DFT results

formula & space group & case & method & remark & calculated Eg [eV] & measured \\
\hline
PtNiGe2Si2 & No. 166 & - & AM05 & - & 0.00 & - \\
Mg2HgZn2O5 & No. 160 & at 12 GPa & GGA-PBEsol & doubtful: the gap is so narrow that the bands may be crossed or inverted & 0.02 & - \\
Cr3B4 & No. 71 & - & GGA-PBEsol & - & 0.00 & band gap 0 eV (metallic, no gap) \\
BaCdO2 & No. 152 & - & r2SCAN meta-GGA & - & 2.09 & - \\
lanthanum fluorosulfide & No. 62 & - & DD-r2SCANH & - & 4.87 & LaSF (P4/nmm): band gap 2.71 eV (powder, diffuse reflectance) \\
CsRbH2Se2 & No. 1 & - & DD-RSH-CAM & - & 5.23 & - \\
RbGeSbBr6 & No. 149 & +2% uniaxial strain along [0001] & HSE06 hybrid DFT & - & 3.44 & - \\
NiCu4 & No. 87 & +1.2% biaxial strain in the (001) plane & HSE03 & - & 0.00 & unstrained Cu0.8Ni0.2 (alloy): band gap 0 eV (metallic, no gap) \\
AgSc2AsSe2 & No. 119 & - & vdW-DF-C09 & - & 1.06 & - \\
Cd3HgSe4 & No. 8 & - & GW (G₀W₀@r2SCAN) & - & 0.97 & - \\
CaSr3Zn2 & P4mm & - & HSE06 hybrid DFT & - & 0.00 & - \\
Rb2TlAsO4 & No. 44 & - & PBEsol0 & - & 5.56 & - \\
GeSc2S4 & No. 160 & - & HSE03 & - & 0.70 & - \\
magnesium metasilicate & No. 72 & - & HSE06 hybrid DFT & - & 6.14 & MgSiO3 (enstatite, Pbca): band gap 8.8 eV (300 K, normal-incidence specular reflectance) \\
bismuth niobate & No. 36 & +2% biaxial strain in the (001) plane, other dimensions held & GGA-PBEsol & - & 2.27 & unstrained BiNbO4 (phase not stated): band gap 2.6 eV \\
Ag2ZnSnS4 & I-42m & - & HSE06 hybrid DFT & - & 1.40 & - \\
Y2ZrZn & P4mm & - & r2SCAN+SOC & - & 0.00 & - \\
Ag3NbS2Te2 & No. 5 & - & r2SCAN meta-GGA & - & 0.51 & - \\
InGa2Sb3 & No. 119 & at 2 GPa & r2SCANh & - & 0.79 & - \\
Sc5Al3N8 & No. 47 & - & mBJ & - & 1.41 & - \\
SiC & Imm2 & at 8 GPa & HSE06 hybrid DFT & - & 1.04 & SiC (phase not stated) at ambient pressure: band gap 3.23 eV (one of several polytypes) \\
VW2 & No. 139 & - & r2SCAN meta-GGA & - & 0.00 & - \\
L12 FePt3 & Pm-3m & +1.6% biaxial strain in the (001) plane, other dimensions held & GGA-PBEsol & not the ground state & 0.00 & - \\
CaSn2 & P21/m & - & HISS & - & 0.00 & - \\